DFT (PBEsol) predicts that hexagonal Rb3Sb [P6_3/mmc] (remark: doubtful: the gap is so narrow that the bands may be crossed or inverted) has a computed VBM–CBM gap of 0.10 eV. In the lab, Rb3Sb (β, cubic) shows a band gap of 1.0 eV.

HSE06@PBE predicts that ordered In0.5Ga0.5N [P3m1] (shear strain of +1.2% between the [0001] and [1-100] directions) has a computed VBM–CBM gap of 1.34 eV. In experiments on In0.5Ga0.5N (alloy, wurtzite, P63mc), the band gap is 1.75 eV (film, 295 K, optical absorption).

DFT (PBEsol) predicts that RhCoAl4 [P4/mmm] has a computed VBM–CBM gap of 0.00 eV.

DFT (r2SCAN) gives Heusler TiNi2Ga a computed VBM–CBM gap of 0.00 eV.